{"compound": "FeAsSe", "space_group": "P21/c", "method": "DFT-HSE06", "calculated E_gap [eV]": 1.11, "measured": "band gap = 0.6 eV (arsenopyrite type, ceramic, thermal gap, from data at 600-900 K, resistivity versus temperature)"}
{"compound": "hexagonal ScPt₂Zn", "space_group": "P6₃/mmc, #194", "system": "neutral scandium-on-platinum antisite defect, 32-site supercell, all Δμ = 0 relative to the elemental phases", "method": "DFT-r2SCAN", "formation energy E_f [eV]": 0.80}
{"compound": "Ti3Ta4NbC4", "space_group": "P3m1", "system": "Sc substituting for Ti (site 1 of 3), 8.33% Sc", "method": "DFT-r2SCAN", "mean density of states in a window of roughly ±0.4 eV centred on EF [states/eV per atom]": 0.606}
{"compound": "Ta2WMn", "system": "(100) film, about 9 Å thick ({110} on the underlying cubic axes), with Fe for the outermost Mn", "method": "DFT-HSE06", "calculated E_gap [eV]": 0.00}
{"compound": "monoclinic Sc₂In₃GaN₆", "space_group": "C2/m, #12", "system": "neutral nitrogen vacancy (next to 1 Ga, 4 In and 1 Sc), supercell of 36 atoms", "method": "DFT-HSE06", "calculated largest energy gap near the Fermi level [eV]": 1.038, "calculated gap between the highest occupied and lowest unoccupied levels [eV]": 0.000}
{"compound": "WMoS3Se", "system": "sheet", "method": "DFT-r2SCAN", "remark": "doubtful", "conduction band minimum below the vacuum level [eV]": 3.97}
{"compound": "tetragonal Ti₂CoGa", "space_group": "P4/mmm, #123", "system": "palladium substituting for cobalt, sublattice concentration 1/8", "method": "DFT (LDA)", "mean density of states in a window of roughly ±0.4 eV centred on EF [states/eV per atom]": 1.025}
{"compound": "monoclinic Pd₂SiGeSe₆", "space_group": "Cm, #8", "method": "vdW-DF-cx", "calculated E_gap [eV]": 0.57}
{"compound": "Au8InSn2", "space_group": "C2/m", "system": "(001) surface, 12.9 Å film", "method": "DFT-HSE06", "remark": "doubtful: it includes the strain energy of another functional's geometry", "specific surface energy [J m⁻²]": 0.48}
{"compound": "tetragonal Nb₂VC₂", "space_group": "P4/mbm, #127", "method": "DFT-HSE06", "cell volume per atom [Å^3/atom]": 10.9}
{"compound": "Ca3Ir2Zn3", "space_group": "Cmcm", "system": "(001) surface, 22.2 Å film", "method": "DFT-PBEsol", "electron work function [eV]": 3.86}
{"compound": "tetragonal Fe₃Al₅", "space_group": "P4/mmm, #123", "system": "(110) slab, 10.4 Å thick layer", "method": "DFT-PBEsol", "mean density of states in a window of roughly ±0.2 eV centred on EF [states/eV per atom]": 0.635, "spin polarization ratio near the Fermi energy [%]": -50.00, "largest atomic spin magnetic moment [Bohr magnetons]": 1.806}
{"compound": "tetragonal ZrMoN", "space_group": "P4/nmm, #129", "method": "DFT (LDA)", "calculated E_gap [eV]": 0.00}
{"compound": "tetragonal GeSi₄", "space_group": "I4₁/amd, #141", "method": "DFT-PBEsol", "heat of formation [eV/atom]": 0.01}
{"compound": "Sr2Ca2In2N", "space_group": "I41/amd", "method": "DFT-PBEsol", "mean density of states in a window of roughly ±0.4 eV centred on EF [states/eV per atom]": 0.419, "isotropic shear modulus μ (Hill approximation) [GPa]": 31.44, "aggregate Young's modulus Y (VRH) [GPa]": 75.42, "elastic stiffness constant C11 [GPa]": 89.15, "elastic stiffness constant C12 [GPa]": 13.57, "elastic stiffness constant C13 [GPa]": 25.70}
{"compound": "Ag3Cu", "space_group": "P-6m2", "system": "(11-20) surface, 4.2 Å film", "method": "r2SCAN+D4", "mean density of states in a window of roughly ±0.2 eV centred on EF [states/eV per atom]": 0.270}
{"compound": "rhombohedral Co₃AuSb₁₂", "space_group": "R-3, #148", "system": "neutral cobalt-on-antimony antisite defect (next to 2 Co), 32-site supercell, all Δμ = 0 relative to the elemental phases", "method": "vdW-DF-cx", "remark": "doubtful: it includes the strain energy of another functional's geometry", "formation energy E_f [eV]": 2.31}
{"compound": "triclinic Li₂TlMnBr₆", "space_group": "P-1, #2", "method": "HSEsol", "calculated E_gap [eV]": 0.66}
{"compound": "hexagonal MgSc₄C₂S", "space_group": "P-6m2, #187", "system": "(11-20) slab, 5.0 Å thick layer", "method": "DFT-r2SCAN", "mean density of states in a window of roughly ±0.2 eV centred on EF [states/eV per atom]": 0.598}
{"compound": "ScNi", "system": "(110)-oriented film, thickness of about 9 Å, with substitution of the outermost Ni by Pt", "method": "BEEF-vdW", "electron work function [eV]": 3.79}
{"compound": "Zr6TiBi2", "space_group": "P31m", "system": "neutral Bi vacancy, 27-atom cell", "method": "DFT-PBEsol", "mean density of states in a window of roughly ±0.4 eV centred on EF [states/eV per atom]": 0.946}
{"compound": "tetragonal RuRh₂NiAl₄", "space_group": "P4mm, #99", "system": "(110) slab, 8.4 Å thick layer", "method": "DFT-r2SCAN", "specific surface energy [J m⁻²]": 2.11}
{"compound": "triclinic ScBiS₂", "space_group": "P1, #1", "system": "neutral sulfur vacancy (site 2 of 4), supercell of 32 atoms", "method": "DFT-HSE06", "calculated gap between the highest occupied and lowest unoccupied levels [eV]": 0.000}
{"compound": "rhombohedral zinc tin trioxide", "space_group": "R32, #155", "method": "DD-r2SCANH", "calculated largest energy gap near the Fermi level [eV]": 4.024, "calculated gap between the highest occupied and lowest unoccupied levels [eV]": 4.024, "measured": "ZnSnO3 (R-3): band gap = 3.7 eV (powder, optical absorption)"}
{"compound": "orthorhombic Rb₂SnTe₅", "space_group": "Fmmm, #69", "system": "antimony substituting for tellurium (6-fold site), sublattice concentration 1/20", "method": "DFT-r2SCAN", "total spin magnetic moment of the cell [Bohr magnetons]": 1, "largest atomic spin magnetic moment [Bohr magnetons]": 0.326}
{"compound": "monoclinic disilver carbonate", "method": "DD-r2SCANH", "calculated largest energy gap near the Fermi level [eV]": 2.779, "calculated gap between the highest occupied and lowest unoccupied levels [eV]": 2.779, "measured": "band gap = 2.5 eV (monoclinic)"}
{"compound": "tetragonal V₅WRu₄", "space_group": "P4/mmm, #123", "system": "(101) slab, 11.7 Å thick layer", "method": "MVS", "mean density of states in a window of roughly ±0.2 eV centred on EF [states/eV per atom]": 0.962}
{"compound": "ZrNbN", "space_group": "P4/nmm", "system": "(100) surface, 6.6 Å film", "method": "TM", "mean density of states in a window of roughly ±0.2 eV centred on EF [states/eV per atom]": 0.734}
{"compound": "PtTeSe₄", "system": "nanosheet", "method": "DFT-HSE06", "calculated largest energy gap near the Fermi level [eV]": 1.066, "calculated gap between the highest occupied and lowest unoccupied levels [eV]": 1.066}
{"compound": "TiAu₂Al", "system": "(110)-oriented film, thickness of about 9 Å, with substitution of the outermost Al by Ga", "method": "DFT-PBEsol", "electron work function [eV]": 4.45}
{"compound": "tetragonal BaAl₂Ge₂", "space_group": "I4/mmm, #139", "system": "(100) slab, 6.4 Å thick layer", "method": "DFT-HSE06", "remark": "doubtful", "mean density of states in a window of roughly ±0.2 eV centred on EF [states/eV per atom]": 0.307}
{"compound": "AuCu I", "system": "germanium substituting for gold, with 6.25% germanium", "method": "WC", "mean density of states in a window of roughly ±0.4 eV centred on EF [states/eV per atom]": 0.268}